Task: estimate the PET-MAD-S 1.6 (machine-learned potential) result for Sr2AlTaO6 [P4/mmm] (+1% uniaxial strain parallel to [100]).
Answer: volume 12.0 Å3/atom

Q: What does BLYP give for cubic perovskite CaSnO3 [Pm-3m] (at 2.5 GPa)?
A: The volume is 13.6 Å3/atom.
As measured, CaSnO3 (Pm-3m) at ambient pressure has a volume of 10.97 Å³/atom (diffraction).

Task: estimate the PBEsol+U result for tetragonal SrSnO3 [I4/mcm].
Answer: volume 13.3 Å3/atom
Measurements on SrSnO3 (Pnma) find a volume of 13.07 Å³/atom (diffraction).

Q: What does PET-OMAD-S (machine-learned potential) give for LiMg2Pt [Fm-3m] ((001) plane strained biaxially by +0.5%)?
A: The volume is 16.1 Å3/atom.

Task: estimate the DFT (LDA) result for SnAg2In [Fm-3m] (external pressure of 12 GPa).
Answer: volume 18.1 Å3/atom

Task: estimate the DFT-PBEsol result for CdS [P63mc].
Answer: volume 24.6 Å3/atom
Experiment gives CdS (F-43m) a volume of 24.81 Å³/atom (diffraction).

Task: estimate the DFT-PBEsol result for SnGeSi2O8 [Imm2] (+1% uniaxial strain parallel to [010]).
Answer: volume 9.5 Å3/atom

Q: What does PET-OMat-S (machine-learned potential) give for TiMoN2 [P-6] (-1.5% uniaxial strain parallel to [1-100])?
A: The volume is 10.5 Å3/atom.